Simulation summary

DD-RSH-CAM gives Ba₂CdO₃ [C2/c] a calculated minimum direct band gap of 4.606 eV. vdW-DF2 predicts that KAlC₂O₆ [R3̄] has a calculated minimum direct band gap of 4.763 eV. GW (G0W0@PBE) predicts that In₂BP₃ [I4̄m2] (-1.2% (001) biaxial strain) (remark: doubtful) has a calculated minimum direct band gap of 0.881 eV. HSE06 gives Sc₄InAlN₆ [Amm2] a calculated minimum direct band gap of 1.846 eV. r2SCAN predicts that ordered InP₀.₆As₀.₄ [Imm2] has a calculated minimum direct band gap of 0.616 eV. Experimentally, InP0.6As0.4 (alloy, F-43m) has a band gap of 0.93 eV (film, 4 K, photoluminescence). HSE06+D3 predicts that Li2TeIBr5 [Cm] (+2% uniaxial strain along [100]) has a calculated minimum direct band gap of 2.789 eV, a ΔE vs. the undeformed cell of 1.090 meV atom⁻¹ and a longitudinal stress in uniaxial tension (+) or compression (−) of 0.579 GPa. PBE0-1/3 gives IrPS [P2₁3] a calculated minimum direct band gap of 4.731 eV. evGW@r²SCAN gives MgSiPSb [I2₁2₁2₁] (fixed MgSiPAs cell) a calculated minimum direct band gap of 1.184 eV. DD-r²SCANH predicts that tetragonal scheelite bismuth orthovanadate (-1% (001) biaxial strain) has a calculated minimum direct band gap of 3.587 eV. HSE06 gives In3AlP3As [Amm2] (-2.4% biaxial strain in the (010) plane) a calculated minimum direct band gap of 1.632 eV. HSE06 gives LiYPdSn [F4̄3m] a calculated minimum direct band gap of 1.066 eV. AM05 gives LiZn₂ScO₄ [I4̄2m] (fixed LiZn₂AlO₄ cell) a calculated minimum direct band gap of 3.112 eV. HSE06 gives Na₂YBiTe₄ [P2/m] (ε_biax = +2% in the (100) plane, all other strains zero) a calculated minimum direct band gap of 1.985 eV. evGW0@PBEsol predicts that AlGeO3 [P-31m] (at 2.5 GPa) has a calculated minimum direct band gap of 6.447 eV. r2SCAN predicts that Mg₄Zn₃O₇ [I4/mmm] (-1.5% (001) biaxial strain) has a calculated minimum direct band gap of 3.566 eV. HSEsol gives cubic zinc(II) selenide ([110]–[001] shear strain: +5.4%) a calculated minimum direct band gap of 2.088 eV. When unstrained ZnSe (F-43m) is measured, the band gap is 2.7 eV (bulk). PBEsol+D3(BJ) gives Al2AsSb [Pmn21] (on the lattice of Ga2AsSb) a calculated minimum direct band gap of 0.854 eV. HSE06 gives Na2LaBiTeS3 [Pm] (+1% uniaxial strain along [001], other dimensions held) a calculated minimum direct band gap of 2.673 eV. HSE06 gives zinc-blende boron monophosphide ([110]–[001] shear strain: +4.5%) a calculated minimum direct band gap of 3.714 eV, a ΔE vs. the undeformed cell of 14.58 meV atom⁻¹ and a shear stress component of 8.964 GPa. Experimentally, BP (F-43m) has a smallest direct gap of 4.25 eV (film, photo- and electroreflectance). HSE06 gives Rb₂K₂CdBi₂ [R3̄m] a calculated minimum direct band gap of 0.946 eV. HSE06 gives InMoO₄F [C2/m] (under uniaxial strain of -3% in the [001] direction) a calculated minimum direct band gap of 5.611 eV. DD-RSH-CAM gives ordered Ga₀.₆Al₀.₄P₀.₄Sb₀.₆ [R3m] (fixed Ga₃Al₂As₂Sb₃ cell) a calculated minimum direct band gap of 0.572 eV. B3LYP predicts that ZnAlAsSe [R3m] (ε_biax = -1.5% in the (0001) plane, all other strains zero) has a calculated minimum direct band gap of 2.907 eV. HSE06 predicts that delafossite ScCuO2 [R-3m] (-2.4% uniaxial strain along [1-100], other dimensions held) has a calculated minimum direct band gap of 3.612 eV. Experimentally, unstrained ScCuO2 (3-layer polytype, R-3m) has an optical gap of 3.88 eV (powder, UV-vis absorption spectra).